First-principles data

TiGe3N5 (P3m1)
functional: r2SCAN
enthalpy of formation: -0.49 eV atom⁻¹

CuMgFeTiO₅ (P2₁)
functional: r2SCAN+U
enthalpy of formation: -2.29 eV atom⁻¹

CuMgFeO₃ (Cm)
functional: r2SCAN+U
enthalpy of formation: -1.85 eV atom⁻¹

GaZr₂MoN₅ (P1)
functional: r2SCAN
enthalpy of formation: -1.20 eV atom⁻¹

CoTcO3 (R-3)
functional: r2SCAN+U
enthalpy of formation: -1.45 eV atom⁻¹

LiZr10CoPd10Pb10 (C222)
functional: PBEsol
enthalpy of formation: -0.50 eV atom⁻¹

SrNiAg (P21/m)
functional: r2SCAN
enthalpy of formation: -0.10 eV atom⁻¹

LaTaCuSi (P-1)
functional: r2SCAN
enthalpy of formation: -0.44 eV atom⁻¹

MgFeVO₄ (Imma)
functional: HSE06
enthalpy of formation: -2.38 eV atom⁻¹

Al2ZrO5 (P-1)
functional: r2SCAN
enthalpy of formation: -3.35 eV atom⁻¹

Sr2ZnGeS5 (P4/nmm)
functional: r2SCAN
enthalpy of formation: -1.21 eV atom⁻¹

WO3 (Fd-3m)
functional: r2SCAN+U
enthalpy of formation: -2.15 eV atom⁻¹
experimental value: WO3 (P21/c): formation enthalpy -842.9 kJ/mol